Simulation summary

* monoclinic F$_{7}$K$_{3}$Pb in Cm, monoclinic: r2SCAN magnetic moment 0.00 μ_B/atom
* trigonal BaCsNb$_{2}$S$_{6}$ in P$\bar{3}$m1, trigonal: PBEsol ΔE$_{f}$ -1.34 eV per atom
* tetragonal MgNaSb in P4/nmm, tetragonal: r2SCAN+rVV10 volume 27.0 A^3/atom; vs experiment: volume = 27.57 Å³/atom (diffraction)
* orthorhombic CoCs$_{2}$F$_{6}$V in Pmma, orthorhombic: r2SCAN+U volume 18.2 A^3/atom
* orthorhombic CoCs$_{2}$O$_{4}$Si in Cmc2$_{1}$, orthorhombic: PBE ΔE$_{f}$ -1.88 eV per atom
* trigonal C$_{6}$Cl$_{8}$Mg$_{3}$Na$_{2}$ in P$\bar{3}$m1, trigonal: r2SCAN+rVV10 ΔE$_{f}$ -1.49 eV per atom
* tetragonal PbSe (lead selenide) in I4/m, tetragonal: r2SCAN+rVV10 ΔE$_{f}$ -0.47 eV per atom; vs experiment: PbSe (Fm-3m): formation enthalpy = -24.6 kcal/mol, or -0.533 eV/atom (298 K)
* NiBe8B in R3m: r2SCAN volume 7.8 A^3/atom
* rhombohedral KTe$_{2}$Y in R$\bar{3}$m, rhombohedral: r2SCAN+rVV10 density ρ 4.55 g/cm^3, ΔE vs. competing phases -161 meV per atom, cohesion energy 4.23 eV per atom
* 2H-cuprous chromite: r2SCAN density ρ 5.66 g/cm^3, ΔE vs. competing phases -50 meV per atom, cohesion energy 5.03 eV per atom
* tetragonal Ag$_{4}$K$_{2}$S$_{3}$ in P$\bar{4}$2m, tetragonal: PBE density ρ 2.36 g/cm^3, ΔE vs. competing phases 99 meV per atom, cohesion energy 2.76 eV per atom
* Ba2SiP4 in I-42d: r2SCAN high-frequency dielectric constant ε$_{∞}$ (r2SCAN) 8.93
* monoclinic CoH$_{3}$O$_{3}$ in P2$_{1}$, monoclinic: r2SCAN+U+rVV10 magnetic moment 0.00 μ_B/atom
* orthorhombic Cr$_{3}$LiO$_{4}$ in Cmmm, orthorhombic: r2SCAN+U volume 11.3 A^3/atom
* orthorhombic I$_{2}$SV$_{2}$ in Fddd, orthorhombic: a study of an altermagnet's splitting in HSE06 (with r2SCAN's k-mesh correction) (remark: from a coarse k-mesh) average altermagnetic splitting ⟨ΔE⟩ from HSE06 0.077 eV
* monoclinic MgP$_{4}$ (magnesium tetraphosphide) in P2$_{1}$/c, monoclinic: AFQMC on cohesion (with the RPA's size correction) AFQMC atomization energy per atom 3.53 eV per atom, correlation fraction of the cohesive energy (E$_{coh}$^corr/E$_{coh}$) 54 %
* orthorhombic EuMg in Cmcm, orthorhombic: PBE ΔE$_{f}$ -0.06 eV per atom
* LiVO(AsO4) in Pnma: r2SCAN+U density ρ 3.89 g/cm^3, ΔE vs. competing phases -28 meV per atom
* RbCoO2 in P4/nmm: r2SCAN+U+rVV10 ΔE$_{f}$ -1.38 eV per atom
* fergusonite LuNbO4 in C2/c: PBE ΔE$_{f}$ -3.12 eV per atom
* monoclinic Fe$_{4}$HfLiN$_{5}$ in Cm, monoclinic: r2SCAN ΔE$_{f}$ -0.54 eV per atom
* monoclinic KNaO$_{6}$V$_{2}$ in C2/c, monoclinic: PBE theoretical band-gap energy 3.25 eV
* orthorhombic CdIn$_{2}$PbTe$_{4}$ in I222, orthorhombic: r2SCAN+rVV10 ΔE$_{f}$ -0.37 eV per atom
* Sc6Mg2H11 in P3m1: r2SCAN volume 11.0 A^3/atom